Computed values

HSE gives the AlCo3Mn2(010) surface (space group Cmmm, #65) (11.9 Å film) a theoretical bandgap of 0.0 eV.
HSE predicts that TaNbMoMn (space group F-43m) has a theoretical bandgap of 0.0 eV.
r²SCAN predicts that the Ag2SrLi2P2(10-11) surface (space group R-3m, #166) (3.7 Å film) has a theoretical bandgap of 0.2 eV.
r2SCAN+rVV10 predicts that Al3FeZr3Si2 (space group P-62m, #189) has a theoretical bandgap of 0.0 eV.
HSE gives the Cu2Pd3Mg(10-10) surface (space group P-3m1, #164) (3.7 Å film) a theoretical bandgap of 0.0 eV.
HSE predicts that an atomically thin sheet of CrSiTe3 (space group R-3, #148) (2 layers) has a theoretical bandgap of 0.9 eV. In the lab, bulk CrSiTe3 (layered rhombohedral R-3) shows a band gap of 0.4 eV (single crystal, 300 K, UV-visible absorption).
HSE gives the Sn6AuCo(10-10) surface (space group R-3, #148) (9.1 Å film) a theoretical bandgap of 0.0 eV.
HSE predicts that the HgAs2(11-20) surface (space group P-3m1, #164) (5.5 Å film) has a theoretical bandgap of 0.0 eV.
HSE gives the LaBaNO(100) surface (space group Pca2_1, #29) (11.1 Å film) a theoretical bandgap of 1.4 eV.
SCAN+rVV10 predicts that Cu2Al2Ag (space group P4/m, #83) has a theoretical bandgap of 0.0 eV.
HSEsol gives Ga4Co3Mn (space group P4/mmm, #123) a theoretical bandgap of 0.0 eV.
PBEsol+SOC gives CoIrGe2 (space group P4/mmm, #123) a theoretical bandgap of 0.0 eV.
HISS+SOC gives an atomically thin sheet of ScSbSeTe2 (space group C2/m, #12) (1 layer) a theoretical bandgap of 1.8 eV.
r²SCAN predicts that the FeRuTaSc(110) surface (space group F-43m, #216) (4.4 Å film) has a theoretical bandgap of 0.0 eV.
HSE gives the ordered Mg1.5Zn0.5Au(101) surface (space group P4/mmm, #123) (9.4 Å film) a theoretical bandgap of 0.0 eV.
GGA-PBEsol gives SnGa2CaO6 (space group R-3, #148) a theoretical bandgap of 3.3 eV.
SG4 predicts that TiGe2 (space group P2_1/m, #11) has a theoretical bandgap of 0.0 eV. When TiGe2 (Fddd) is measured, the band gap is 0 eV (metallic, no gap).
WC predicts that the ordered Ta0.2Nb0.8Mn(101) surface (space group P4/mmm, #123) (11.9 Å film) has a theoretical bandgap of 0.0 eV.
HSE predicts that NiC2N2Se2 (space group C2/m, #12) has a theoretical bandgap of 2.2 eV.
r²SCAN predicts that Ir4LaCaAs4 (space group P4/mmm, #123) has a theoretical bandgap of 0.0 eV.
r2SCAN+rVV10 predicts that Co3ZnTe4O12 (space group P-1, #2) (remark: not the ground state) has a theoretical bandgap of 1.4 eV.
HSE predicts that CuHoAs2 (space group P4/nmm, #129) has a theoretical bandgap of 0.0 eV.
AM05 gives AlScRb2F4Cl4 (space group I4/mmm, #139) a theoretical bandgap of 4.3 eV.
HISS gives the Ga5NAs4(100) surface (space group Imm2, #44) (7.7 Å film) a theoretical bandgap of 2.3 eV.
HISS gives Ba2RhNi2 (space group R-3m) a theoretical bandgap of 0.0 eV.
HISS gives the (100) surface of SrRuPF (space group P4/nmm) (6.0 Å film) a theoretical bandgap of 0.0 eV.
HSE predicts that the PdY2As2(10-10) surface (space group P6_3mc, #186) (7.4 Å film) has a theoretical bandgap of 0.0 eV.
LDA predicts that the Sn4Co(001) surface (space group I4_1/acd, #142) (17.3 Å film) has a theoretical bandgap of 0.0 eV.
HISS gives the Al4InP2As3(010) surface (space group Cm, #8) (8.0 Å film) a theoretical bandgap of 2.2 eV.
HSE06+D3 predicts that an atomically thin sheet of HfAg2Cl6 (space group P-31m, #162) (2 layers) has a theoretical bandgap of 4.1 eV.
SCAN+rVV10 predicts that the ordered Hf0.5Ti1.5P(100) surface (space group I4mm, #107) (5.4 Å film) has a theoretical bandgap of 0.0 eV.
HISS gives the AlRu4Nb3(110) surface (space group P4/mmm, #123) (4.3 Å film) a theoretical bandgap of 0.0 eV.